First-principles data

[r2SCAN] AlMo (Cmmm) (remark: without LO-TO splitting): maximum zone-center phonon frequency (no LO-TO splitting) = 368 1/cm
[r²SCAN+D3(BJ)-ATM] SnSi3O8 (Immm), (010)-plane biaxial strain: -1.5%: strain-induced change in total energy = 8.838 meV per atom, half-trace of the in-plane stress tensor (compression negative) = -11.07 GPa
[rVV10] Mo2Al (I4/mmm), on the lattice of Cr2Al: D(E) averaged from about 0.2 eV below to about 0.2 eV above EF = 0.979 states/eV per atom, mean Fermi speed = 3.176 10⁵ m/s
[rev-vdW-DF2] PbBeF4 (Pnma), pressure: 0.5 GPa: volume per atom = 14.2 Å³/atom; vs observed: PbBeF4 (Pnma) at ambient pressure: volume = 12.91 Å³/atom (diffraction)
[revPBE] Al3PAs2 (Imm2), uniaxial [100] strain of +2%: volume per atom = 23.2 Å³/atom
[r²SCAN+rVV10] Sn3MoS8 (R-3m) (remark: doubtful: it includes the strain energy of another functional's geometry): formation enthalpy = -0.55 eV/atom
[PET-MAD-S 1.6 (machine-learned potential)] Au10LaBa (Pmmm): lowest zone-centre optic mode frequency (negative when imaginary) = 23.53 1/cm
[LDA] Mo4Te3 (R-3m): volume per atom = 19.3 Å³/atom